Simulation summary

In the lab, PbTe (Fm-3m) shows a volume of 33.90 Å³/atom (diffraction). PBE predicts that rock-salt lead monotelluride has a volume of 35.2 Å³/atom.
SevenNet-l3i5 (machine-learned potential) gives Ta3WC4 (C2/m) (C2/m order with 46% unlike pairs) a volume of 11.1 Å³/atom.